r2SCAN gives trigonal Al2 As1 B2 P3 [P3m1] a heat of formation of -0.24 eV per atom.
SevenNet-l3i5 (machine-learned potential) gives rhombohedral intermetallic Ta<sub>4</sub>Mo [R-3m] a wavenumber of the lowest-lying optical phonon at the Brillouin zone centre (negative if imaginary) of 95.06 cm^-1.
LDA predicts that NaAgLiRhH6 [F-43m] (remark: doubtful: the cell and its end members may not have kept one structure) has an excess enthalpy over a mechanical mixture of Fm-3m Na<sub>2</sub>LiRhH<sub>6</sub> and Fm-3m Ag<sub>2</sub>LiRhH<sub>6</sub> of -11.45 meV atom⁻¹.
PBEsol gives orthorhombic yttrium orthoaluminate [Pmc2<sub>1</sub>] a Debye temperature Θ<sub>D</sub> from the average sound velocity of 596.3 K.
r2SCAN gives monoclinic Ga2 In1 N2 Sb1 [Cm] a volume per atom of 19.1 Å^3/atom.
r2SCAN gives rhombohedral Al1 Ga1 N1 Sb1 [R3m] a mean density of states in a window of roughly ±0.2 eV centred on E<sub>F</sub> of 0.197 states/eV per atom.
r2SCAN predicts that BaCaZnBi2 [Cmc21] (+0.5% biaxial strain in the (001) plane) has a volume per atom of 33.6 Å^3/atom.
LDA gives trigonal ordered Ta<sub>1.5</sub>Nb<sub>0.5</sub>MoC<sub>3</sub> [P3m1] a heat of formation of -0.40 eV per atom.
LDA predicts that monoclinic Br3 Cl3 Rb2 Te1 [Cm] has a hole conductivity effective mass (directional harmonic mean) of 1.178 mₑ, a max. Γ phonon freq. (computed cell) of 262.9 cm^-1 and an excess enthalpy over a mechanical mixture of I4/m Rb<sub>2</sub>TeBr<sub>6</sub> and I4/m Rb<sub>2</sub>TeCl<sub>6</sub> of 8.131 meV atom⁻¹.
HSE12s gives tetragonal calcium nickel carbide CaNiC [P4<sub>2</sub>/mmc] a mean density of states in a window of roughly ±0.2 eV centred on E<sub>F</sub> of 0.316 states/eV per atom, a G<sub>Hill</sub> of 49.33 GPa, a Hill Young's modulus E<sub>H</sub> of 127.5 GPa, an elastic stiffness c11 of 309.6 GPa, an elastic stiffness c12 of 22.62 GPa and an elastic stiffness c13 of 43.60 GPa.
r2SCAN predicts that Hg3SbS4 [P-43m] has a volume per atom of 28.3 Å^3/atom.
LDA predicts that RbLaIn2Cl6 [R3] (+0.8% biaxial strain in the (10-10) plane) has a calculated minimum direct energy gap of 3.375 eV.
HSEsol predicts that tetragonal intermetallic HfCo<sub>2</sub>Al [I4/mmm] has a calculated band gap of 0.00 eV.
r2SCAN+SOC gives orthorhombic barium zinc bismuth phosphide Ba<sub>2</sub>Zn<sub>4</sub>Bi<sub>3</sub>P [C222] (+3% (001) biaxial strain) an average in-plane stress (σ<sub>xx</sub> + σ<sub>yy</sub>)/2 (tensile > 0) of 2.194 GPa.
optB88-vdW predicts that trigonal hafnium zirconium titanium telluride HfZrTiTe<sub>6</sub> [P3m1] has a heat of formation of -0.86 eV per atom.
HSE06 predicts that Nb2Os3Sn2 [R3m] has a calculated band gap of 0.67 eV.
HSE06 predicts that orthorhombic Mg1 Pb2 S1 Se2 [Cmc2<sub>1</sub>] has a calculated band gap of 1.75 eV.
HSE06 gives orthorhombic lanthanum cobalt rhodium silicide La<sub>2</sub>CoRhSi<sub>6</sub> [Amm2] a shear sound speed (polycrystalline) of 3.638 km s⁻¹ and a Debye temperature Θ<sub>D</sub> from the average sound velocity of 466.2 K.
LDA gives Be2CuGaTe4 [I-42m] (remark: without LO-TO splitting) an ω<sub>max</sub>(Γ) of 479 cm^-1.
HSE06 predicts that tetragonal B1 C1 Hf2 [I4<sub>1</sub>/amd] (remark: doubtful: it includes the strain energy of another functional's geometry) has a heat of formation of -0.73 eV per atom.
HSE12+SOC predicts that AlInWO6 [P312] has an electron band mass of 1.02 mₑ.
PBEsol predicts that rhombohedral ordered Mg<sub>0.5</sub>Zn<sub>0.5</sub>O [R-3m] (uniaxial strain ∥ [0001]: +1.6%, transverse dimensions constant) has a ΔE vs. the undeformed cell of 1.930 meV atom⁻¹ and a longitudinal stress in uniaxial tension (+) or compression (−) of 5.044 GPa.
r2SCAN+D3(BJ) predicts that Hg3Bi2I2 [P-1] has a wavenumber of the lowest-lying optical phonon at the Brillouin zone centre (negative if imaginary) of 13.25 cm^-1.
r2SCAN+D3(BJ) gives YSeF [P-6m2] a volume per atom of 18.0 Å^3/atom. Measurements on YSeF (Pnma) find a volume of 21.28 Å³/atom (diffraction).